- LiCaSb (space group P4/nmm): DFT-PBEsol a-axis length 4.480 Å, c-axis lattice parameter 7.287 Å, density ρ 3.833 g/cc, nearest-neighbor distance averaged over all atoms 2.938 Å, shortest center-to-vertex distance in the Li coordination polyhedron 2.825 Å, longest Li–neighbour distance in the first coordination sphere 3.283 Å
- BaSnZr2O6 (space group Pmm2, no. 25), +1% biaxial strain in the (001) plane: DFT (r2SCAN) (remark: doubtful) hole effective mass (harmonic mean over directions) 2.049 m₀
- PbSiGe2 (space group Pmm2, no. 25), +1.5% uniaxial strain along [100]: LAK total energy per atom referenced to zero strain 1.696 meV per atom, uniaxial stress σ (positive in tension) 1.337 GPa
- Cd2GeSiO6 (space group R3, no. 146): MACE-MPA-0 (machine-learned potential) atomic volume 11.3 Å^3/atom
- rutile-type CaBr2, at 2 GPa: DFT-PBEsol theoretical minimum vertical band gap 4.322 eV
- Ga (space group Cmce, no. 64): MACE-MPA-0 (machine-learned potential) atomic volume 20.2 Å^3/atom [measured: volume 19.47 Å³/atom (diffraction)]
- Cu2GaAlO4 (space group C2/m, no. 12), -1% biaxial strain in the (001) plane: DFT-PBE (remark: doubtful) out-of-plane strain normal to (001) 0.772 %
- WMoS2Se2 (space group P3m1, no. 156), +3.6% shear strain between [11-20] and [0001]: GFN1-xTB (tight binding) total energy per atom referenced to zero strain 0.637 meV per atom, shearing stress 0.278 GPa
- GeSiO4 (space group P21/c, no. 14): DFT-PBEsol theoretical minimum vertical band gap 2.997 eV
- YZn (space group Pm-3m, no. 221), on the lattice of YCu: DFT-PBE electronic DOS in a window of about ±0.2 eV centered on the Fermi energy 1.169 states/eV per atom, mean carrier speed at the Fermi energy 2.799 10⁵ m/s, Hill shear modulus 36.83 GPa, polycrystalline Young's modulus (Hill) 96.02 GPa, C11 111.2 GPa, C12 66.54 GPa [measured: unstrained YZn (Pm-3m): C11 94 GPa, C12 46.5 GPa (single crystal, single-crystal measurement)]
- hexagonal MoP: DFT-PBEsol a-axis length 3.210 Å, c-axis lattice parameter 3.175 Å, density ρ 7.441 g/cc, nearest-neighbor distance averaged over all atoms 2.440 Å, shortest center-to-vertex distance in the P coordination polyhedron 2.440 Å, longest P–neighbour distance in the first coordination sphere 2.440 Å [measured: a = 3.23, c = 3.2 Å (WC type), density 7.34 g/cm³]
- FeMn2CSn (space group P4/mmm, no. 123), at 8 GPa: DFT-PBEsol magnetic moment 0.55 Bohr magnetons per atom
- V2CSi (space group R-3m): DFT-PBEsol (remark: doubtful) formation energy per atom -0.52 eV/atom
- Zn2Sc2O5 (space group P63/mmc, no. 194), -1.5% biaxial strain in the (11-20) plane: MACE-MPA-0 (machine-learned potential) total energy per atom referenced to zero strain 3.321 meV per atom, average in-plane stress (tensile positive) -2.819 GPa
- Cd2SSe (space group P-4m2, no. 115), -3.6% biaxial strain in the (001) plane: DFT-PBE hole effective mass (harmonic mean over directions) 0.196 m₀, total energy per atom referenced to zero strain 11.25 meV per atom, average in-plane stress (tensile positive) -1.793 GPa
- HfTi3O8 (space group Fmm2, no. 42), at 3 GPa: DFT-PBEsol a-axis length 6.021 Å, cell length b 14.10 Å, c-axis lattice parameter 14.35 Å, density ρ 2.455 g/cc, nearest-neighbor distance averaged over all atoms 1.797 Å, mean distance d_avg of the 4 nearest atoms from the Ti site 1.789 Å